{"formula": "SrLaGaO4", "sg": "I4mm", "case": "+1.5% biaxial strain in the (110) plane", "xc": "WC", "remark": "doubtful", "directionally averaged hole effective mass (harmonic mean) [m_0]": 1.287}
{"formula": "trigonal AlCaSiH", "sg": "P3m1", "xc": "HSEsol", "computed Eg (direct) [eV]": 1.675}
{"formula": "Cu3Au-type PtNi3", "xc": "vdW-DF2", "bulk elastic modulus [GPa]": 159}
{"formula": "Mg2CaBr6", "case": "2D form", "xc": "GGA-PBEsol", "E_vac − E_VBM [eV]": 7.38}
{"formula": "anatase (titania)", "case": "+1% (001) biaxial strain", "xc": "GGA-PBEsol", "mean atomic volume [Å³ per atom]": 11.4, "measured": "unstrained TiO2 (I41/amd): volume = 11.36 Å³/atom (diffraction)"}
{"formula": "YP2", "sg": "P6/mmm", "xc": "GGA-PBEsol", "density of states within about 0.2 eV of the Fermi energy [states/eV per atom]": 0.395, "mean magnitude of the group velocity on the Fermi surface [10⁵ m/s]": 9.484}
{"formula": "tetragonal TaAlPb2O6", "sg": "P4/mmm", "xc": "HSE06@PBE", "computed band gap [eV]": 3.00}
{"formula": "monoclinic V2LiO4", "sg": "P21/m", "xc": "GGA-PBE", "net magnetic moment μ [μB per atom]": 0.43}
{"formula": "monoclinic SnCO4", "sg": "C2/m", "xc": "SevenNet-0 (machine-learned potential)", "remark": "without LO-TO splitting", "highest phonon wavenumber at q = 0 (without LO–TO splitting) [cm⁻¹]": 1078}
{"formula": "trigonal Zn2SSe", "sg": "P3m1", "case": "+2% strain along the [11-20] axis, no transverse cell relaxation", "xc": "Stillinger-Weber (force field)", "remark": "without LO-TO splitting", "highest phonon wavenumber at q = 0 (without LO–TO splitting) [cm⁻¹]": 438}
{"formula": "tetragonal SnCdO2", "sg": "P4/nmm", "xc": "HSEsol", "computed Eg (direct) [eV]": 1.720}
{"formula": "trigonal FeMn2O3", "sg": "P-3m1", "xc": "HSE", "max. atomic spin moment ms [μ_B]": 4.237}
{"formula": "R8 Si", "sg": "R-3", "xc": "PET-OMat-S (machine-learned potential)", "polycrystalline transverse sound velocity [km s⁻¹]": 4.643, "Debye temperature ΘD from the average sound velocity [K]": 580.4, "measured": "Si (Fd-3m): transverse speed of sound = 5.84 km/s; Si (diamond, Fd-3m): Debye temperature = 645 K (300 K)"}
{"formula": "anti-NiAs-type niobium mononitride", "xc": "GGA-PBE", "ρ [g/cm³]": 8.188, "⟨dNN⟩ [Å]": 2.234, "unit cell dimension a [Å]": 2.925, "length of lattice vector c [Å]": 5.850, "minimum Nb–neighbor distance d_min [Å]": 2.234, "measured": "a = 2.968, c = 5.549 Å (δ', anti-NiAs type, 298 K); NbN (NaCl type, Fm-3m): density = 8.4 g/cm³"}
{"formula": "hexagonal Mo3WSe8", "sg": "P-6m2", "xc": "rev-vdW-DF2", "computed band gap [eV]": 0.82}
{"formula": "tetragonal TiSnBa2O6", "sg": "P4/mmm", "case": "at 6 GPa", "xc": "DFT-LDA", "computed band gap [eV]": 1.86}
{"formula": "orthorhombic InB2N3", "sg": "Fmm2", "xc": "DFT-LDA", "E_f [eV atom⁻¹]": -0.67}
{"formula": "orthorhombic GeSi11", "sg": "Pmm2", "case": "+3% strain along the [010] axis, no transverse cell relaxation", "xc": "GW (G0W0@PBE)", "computed Eg (direct) [eV]": 0.820}
{"formula": "monoclinic Ni3CoO6", "sg": "Pm", "xc": "PBE+U", "E_f [eV atom⁻¹]": -0.93}
{"formula": "rhombohedral GeSi6C7", "sg": "R3m", "xc": "r2SCAN+rVV10", "E_f [eV atom⁻¹]": -0.26}
{"formula": "cubic titanium(II) bromide", "sg": "Fm-3m", "xc": "r²SCAN", "max. atomic spin moment ms [μ_B]": 1.680}
{"formula": "tetragonal TiZrCa2O6", "sg": "P4/mmm", "xc": "PW91", "remark": "doubtful", "electron band mass [m_0]": 0.66}
{"formula": "cobalt blue (CoAl2O4)", "xc": "GGA-PBE", "ρ [g/cm³]": 4.316, "⟨dNN⟩ [Å]": 1.937, "unit cell dimension a [Å]": 8.166, "average of the 4 shortest interatomic distances from the Co site [Å]": 1.970, "measured": "density = 4.37 g/cm³ (293 K), a = 8.1 Å (H1_1 (spinel type), diffraction)"}
{"formula": "In7AlP6As2", "sg": "Pm", "xc": "DFT-LDA", "directionally averaged hole effective mass (harmonic mean) [m_0]": 0.116}